Simulation summary

r²SCAN gives YAu$_5$ [P4/mmm, No. 123] a mean atomic volume of 19 Å³/atom.

r²SCAN gives RhNi$_3$Al$_4$ [Im$\bar{3}$m, No. 229] a mean atomic volume of 12 Å³/atom.

r²SCAN predicts that MgCuO₂ [Cmme, orthorhombic] has a mean atomic volume of 9 Å³/atom.

GGA-PBEsol gives VNi$_5$ [C2/m, No. 12] (+1% uniaxial strain along [001]) a mean atomic volume of 11 Å³/atom.

SevenNet-0 (machine-learned potential) predicts that Sc$_3$AlSi$_2$ [Immm, No. 71] has a mean atomic volume of 19 Å³/atom.

Measurements on CuInSe2 (I-42d) find a volume of 24.24 Å³/atom (diffraction). r²SCAN predicts that alpha-copper indium diselenide has a mean atomic volume of 25 Å³/atom.

GGA-PBEsol predicts that Zr$_2$AuGa [Pmmm, No. 47] has a mean atomic volume of 19 Å³/atom.

HSE06+D3(BJ) gives SrMnAs [P4/nmm, No. 129] (remark: not the ground state; doubtful: it relaxed to a cell whose proportions differ from the given one's by over 8%) a mean atomic volume of 23 Å³/atom.

TPSS gives PdB [I4/mmm, No. 139] a mean atomic volume of 14 Å³/atom.

GGA-PBEsol gives BeCd$_3$Te$_4$ [P$\bar{4}$3m, No. 215] a mean atomic volume of 31 Å³/atom.

HSE gives PbSi3 [C2/m] a mean atomic volume of 24 Å³/atom.

GGA-PBEsol predicts that InAl$_3$P$_3$Sb [P3m1, No. 156] has a mean atomic volume of 24 Å³/atom.